First-principles data

Task: estimate the PBEsol0 result for Al2AsSb (space group P3m1) (+2% [1-100] uniaxial strain, lateral dimensions fixed).
Answer: computed Eg 1.61 eV

Q: What does PBEsol give for γ-MgH2 (+2% (001) biaxial strain, out-of-plane dimension fixed)?
A: The harmonic mean of the directional hole effective masses is 0.990 m_e.

Q: What does r2SCAN give for Hf3TaNb2C6 (space group P-3m1) (+2.4% biaxial strain in the (11-20) plane)?
A: The density of electronic states g(E) within roughly 0.4 eV on either side of the Fermi level is 0.288 states/eV per atom.

Task: estimate the PBEsol result for PbGeSi4N8 (space group Pm).
Answer: theoretical density 5.060 g/cm³, average nearest-neighbour interatomic distance 1.771 Å, a-axis lattice constant 7.796 Å, unit cell dimension b 3.025 Å, unit-cell parameter c 7.993 Å and angle β between the conventional lattice vectors a and c 118.6 degrees

Task: estimate the PBE+U result for Co3BiLi4O8 (space group C2/m).
Answer: largest on-site spin moment 2.730 μB

Task: estimate the GFN1-xTB (tight binding) result for In2PAs (space group R3m).
Answer: mean atomic volume 27.2 Å³/atom

Q: What does PBEsol give for Ni3RuGe3Si (space group Pm) (+1.2% isotropic strain within the (001) plane)?
A: The mean atomic volume is 13.4 Å³/atom.

In experiments on Ta (P-421m), the volume is 18.41 Å³/atom (diffraction).
Task: estimate the r2SCAN result for face-centered cubic Ta.
Answer: mean atomic volume 18.7 Å³/atom

Experiment gives unstrained V2MgO6 (C2/m) a volume of 11.28 Å³/atom (diffraction).
Q: What does PBEsol give for V2MgO6 (space group C2/m) (+0.8% [100] uniaxial strain)?
A: The mean atomic volume is 13.3 Å³/atom.

Task: estimate the PBE+U result for Ga2Fe4Gd (space group Pnnm).
Answer: net spin moment 0.06 Bohr magnetons per atom

Q: What does GLLB-SC give for MoSeTe (space group P-6m2) (7% unlike-species pairs, P-6m2 ordering)?
A: The conduction-band effective mass is 0.64 m_e.

Q: What does BLYP give for NbTi2N3 (space group P-3m1) (+1.5% [0001] uniaxial strain)?
A: The mean atomic volume is 10.4 Å³/atom.

Q: What does PBEsol give for Sn2Cs2Cl3I3 (space group P-4m2) (remark: doubtful: the gap is so narrow that the bands may be inverted)?
A: The harmonic mean of the directional hole effective masses is 0.031 m_e.

Q: What does r2SCAN give for Al2YLaO6 (space group Imm2)?
A: The E_form is -3.60 eV/atom.

Q: What does PBE give for AlCr3B4 (space group Pmmm)?
A: The E_form is -0.44 eV/atom.

Q: What does PW91 give for PbTlI3 (space group Pm-3m) (pressurized to 4 GPa)?
A: The harmonic mean of the directional hole effective masses is 0.045 m_e.